Calculated properties

In the lab, Mo2SrBaO8 (alloy, I41/a) shows a band gap of 4.71 eV (nanostructure, UV-visible absorption). Within WC, tetragonal Mo₂SrBaO₈ [I-4m2, #119] is found to have a calculated E_gap of 3.78 eV. tetragonal TiAg₂BeSe₄ [I-4, #82] (at 1 GPa) was studied in r2SCAN meta-GGA, where its wavenumber of the lowest-lying optical phonon at the Brillouin zone centre (negative if imaginary) equals 29.45 cm^-1, its average ε∞ equals 8.656 and its directionally averaged long-wavelength refractive index equals 2.942. orthorhombic CdZnMg₃ [Imm2, #44] was studied in DFT (PBEsol), where its wavenumber of the lowest-lying optical phonon at the Brillouin zone centre (negative if imaginary) equals 50.78 cm^-1. merenskyite (palladium ditelluride) (-2.25% uniaxial strain along [0001]) was studied in AM05 (remark: doubtful: the differences between the cells may be largely numerical noise or rounding; without LO-TO splitting), where its highest-frequency Γ mode without LO–TO splitting equals 177 cm^-1. rhombohedral SrSb₂SnO₆ [R3, #146] was studied in r2SCAN meta-GGA (remark: doubtful), where its hole effective mass (harmonic mean over directions) equals 4.024 mₑ, its isotropic shear modulus μ (Hill approximation) equals 22.02 GPa, its polycrystalline Young's modulus (Hill) equals 58.96 GPa, its c11 equals 116.6 GPa, its c12 equals 66.97 GPa and its c13 equals 36.15 GPa. tetragonal ZrScP [P4/nmm, #129] was studied in DFT (PBEsol), where its c33 equals 246.9 GPa, its c44 equals 68.92 GPa, its free-carrier plasma energy averaged over all directions equals 3.474 eV, its ħω_p,ab equals 3.832 eV, its Drude plasma energy ħω_p along the c axis equals 2.615 eV and its ρ × λ (directional average) equals 13.04 10⁻¹⁶ Ω m². Within HSE06+D3(BJ), Ti4SnGeAs2Te4 [I-42m] is found to have a DOS within ~0.4 eV of EF of 0.305 states/eV per atom, an isotropic shear modulus μ (Hill approximation) of 59.91 GPa, a polycrystalline Young's modulus (Hill) of 152.4 GPa, a maximum phonon frequency at Γ (simulation cell) of 311.3 cm^-1 and a Poisson's ratio (Voigt–Reuss–Hill average) of 0.272. trigonal Ta₄W₃Nb₂ [P-3m1, #164] was studied in N12, where its DOS within ~0.2 eV of EF equals 0.932 states/eV per atom.